Simulation summary

Compound & Symmetry & System & lab value & Theory & Remark & Result \\
\hline
CdI2-type hafnium disulfide & - & nanosheet, 2 layers & - & PBE+D3(BJ) & - & cleavage energy 0.42 J/m² \\
AlInAsSb & No. 25 & neutral Al vacancy (VAl), 32-atom cell, from the pure elements & - & PBE & doubtful & defect formation enthalpy ΔH_f 2.30 eV \\
HZO & No. 115 & neutral Hf self-interstitial (Hf_i), 24-atom cell, from the pure elements & - & AM05 & doubtful: it includes the strain energy of another functional's geometry & defect formation enthalpy ΔH_f 3.11 eV \\
InPS4 & No. 82 & neutral In vacancy (VIn), 30-atom cell & - & PBEsol+D3(BJ) & - & M_tot per cell 1 μB; largest local spin magnetic moment μ_spin 0.353 μB \\
CoScSi & No. 69 & - & - & PBE & - & D_calc 4.977 g cm⁻³; nearest-neighbor distance averaged over all atoms 2.485 Å; a 5.178 Å; lattice constant b 7.560 Å; lattice parameter c 8.999 Å; avg. distance from Si to its 4 NNs 2.406 Å \\
C & Fd-3m & (111) surface, 6.2 Å film, hydrogen-capped & - & MS2 & - & ionisation energy 4.09 eV \\
cadmium oxide(110) & No. 216 & 9.0 Å film & - & r2SCAN & - & CBM depth below vacuum 5.04 eV \\
Al4InP3As2 & No. 160 & - & - & PBE & - & formation energy from the elements -0.48 eV per atom \\
TiHfCSi & No. 31 & - & - & PBEsol & - & density of states N(E) averaged over approximately E_F ± 0.4 eV 0.383 states/eV per atom \\
NiPdGeSi(010) & No. 26 & 12.1 Å film & - & PBE & - & density of states N(E) averaged over approximately E_F ± 0.2 eV 0.425 states/eV per atom \\
LiCaGaAs2 & P3m1 & (11-20) surface, 6.2 Å film & - & LDA & - & theoretical band gap 0.66 eV \\
Ge5SiN8 & Pm & Al substituting for Ge (site 1 of 5), 1 in 10 & - & SevenNet-l3i5 (machine-learned potential) & - & energy of substitution -1.36 eV \\
Cd & Fm-3m & - & Cd (P63/mmc): band gap 0 eV (a metal, no gap) & rSCAN & - & theoretical band gap 0.00 eV \\
Cu2Co & - & (001)-oriented film, about 11 Å thick, with Ni for the outermost Cu & - & PBEsol & - & work function Φ 4.79 eV \\
Nb2CN(11-20) & No. 156 & 9.9 Å film & - & PBE & - & work function Φ 3.83 eV \\
MoW2(001) & No. 139 & 4.7 Å film & - & PBEsol & - & density of states N(E) averaged over approximately E_F ± 0.2 eV 1.960 states/eV per atom \\